At the PBE level, TiNiGeSi (space group Pm) (+1.6% biaxial strain in the (001) plane) shows a volume of 14.8 Å³ per atom.

At the optB88-vdW level, cuprous aluminate (space group R3̄m) shows a theoretical band gap of 0.62 eV.

According to PBEsol, Na₃Cl₂Br (space group P6̄m2) (+3% (0001) biaxial strain, out-of-plane dimension fixed) has an average nearest-neighbor distance of 2.903 Å, a shortest Cl nearest-neighbour distance of 2.878 Å and a maximum distance from Cl to its first-shell neighbors of 2.940 Å.

According to rVV10, TiNbN₂ (space group P4/mmm) (uniaxial [100] strain of -1%) has a D(E) averaged from about 0.2 eV below to about 0.2 eV above E_F of 0.498 states/eV per atom, a ⟨v_F⟩ of 7.366 10⁵ m/s and a uniaxial stress σ (positive in tension) of -2.817 GPa.

According to PBEsol, C₃Si₂ (space group R3m) ((112̄0) in-plane biaxial strain of -1%) has a ΔE vs. the undeformed cell of 3.547 meV atom⁻¹ and a half-trace of the in-plane stress tensor (compression negative) of -5.723 GPa.

At the HSEsol level, ordered Sc₀.₅Al₀.₅N (space group C2/m) shows a theoretical lowest direct band-gap energy E_dir of 2.811 eV.

At the GFN1-xTB (tight binding) level, ordered PbS₀.₂₅Se₀.₂₅Te₀.₅ (space group C2/m) (uniaxial [100] strain of -0.75%) shows a ΔE vs. the undeformed cell of 0.235 meV atom⁻¹ and a uniaxial stress σ (positive in tension) of -0.364 GPa.

At the HSE03 level, ordered Sn₀.₂₅Ge₀.₂₅Si₀.₅O₂ (space group Cmmm) ((001) in-plane biaxial strain of +0.8%) shows a theoretical band gap of 3.65 eV.

At the SevenNet-l3i5 (machine-learned potential) level, CoPt₂Ni₃Si₆ (space group P4mm) (remark: without LO-TO splitting) shows a highest-frequency Γ mode without LO–TO splitting of 460 cm⁻¹.

According to PBE, Ti₃Ta₃Al₂C₄ (space group P3̄m1) ((112̄0) in-plane biaxial strain of +0.8%) has a D(E) averaged from about 0.4 eV below to about 0.4 eV above E_F of 0.296 states/eV per atom, a ΔE vs. the undeformed cell of 1.804 meV atom⁻¹ and a half-trace of the in-plane stress tensor (compression negative) of 3.206 GPa.

At the PW91 level, BaAg2O2 (space group I41/amd) (remark: doubtful: the differences between the cells may be largely numerical noise or rounding) shows an electron effective mass of 0.76 m_e.

According to PBEsol, In₆As₅Sb (space group P3m1) ((112̄0) in-plane biaxial strain of -1.5%) has a strain along the (112̄0) plane normal of 1.204 %.

At the r2SCAN level, VTaO₂Se₂ (space group Cmmm) (remark: doubtful: it includes the strain energy of another functional's geometry) shows a ΔE_f of -1.70 eV atom⁻¹.

According to PBEsol, zirconium dioxide (space group P4₂/nmc) (+1% strain along the [001] axis, no transverse cell relaxation) has a ΔE vs. the undeformed cell of 0.848 meV atom⁻¹ and a uniaxial stress σ (positive in tension) of 3.001 GPa.

According to PET-MAD-S 1.6 (machine-learned potential), WC-type niobium nitride (+1% (0001) biaxial strain, out-of-plane dimension fixed) (remark: without LO-TO splitting) has a highest-frequency Γ mode without LO–TO splitting of 503 cm⁻¹.

According to optB88-vdW, WSeTe (space group P63mc) (-2.25% biaxial strain in the (0001) plane, other dimensions held) has a ΔE vs. the undeformed cell of 14.54 meV atom⁻¹ and a half-trace of the in-plane stress tensor (compression negative) of -4.558 GPa.

At the SevenNet-l3i5 (machine-learned potential) level, zinc-blende silicon carbide (+3% strain along the [110] axis, no transverse cell relaxation) (remark: without LO-TO splitting) shows a highest-frequency Γ mode without LO–TO splitting of 680 cm⁻¹. When unstrained SiC (3C (zinc blende), F-43m) is measured, the highest zone-centre phonon is 797.5 cm⁻¹ (292 K, FTIR reflectance).

According to HSE06, cubic lanthanum ferrite (space group Pm3̄m) (remark: doubtful) has a total magnetic moment per atom of 1.00 μ_B/atom. In the lab, LaFeO3 (orthorhombic perovskite, Pnma) shows a saturation moment per atom of 0.0088 μB (single crystal, in a saturating field, weak ferromagnetic moment of canted antiferromagnet).

At the HSE06 level, InAlO₃ (space group R3c) ((112̄0) in-plane biaxial strain of +3%) shows a theoretical lowest direct band-gap energy E_dir of 3.898 eV.

According to PBEsol, ZrSnS₄ (space group P4̄m2) has a ΔE_f of -0.82 eV atom⁻¹.

According to optB88-vdW, BiInTa₂Se₈ (space group P2) (P = 1.5 GPa) has a volume of 25.5 Å³ per atom.

At the r2SCAN level, ordered ScIn₀.₅Ga₀.₅O₃ (space group R3) (uniaxial [11̄00] strain of +1.5%) shows a lowest zone-centre optic mode frequency (negative when imaginary) of 152.8 cm⁻¹, a mean high-frequency relative permittivity of 4.335 and a long-wavelength index of refraction (isotropic average) of 2.082.

At the PET-OMat-S (machine-learned potential) level, Fe₂CoNi₅ (space group P4/mmm) shows a ΔE_f of -0.08 eV atom⁻¹.

At the MACE-MPA-0+D3(BJ) (machine-learned potential) level, monoclinic hafnia shows a volume of 11.6 Å³ per atom. Experimentally, it has a volume of 11.53 Å³/atom (diffraction).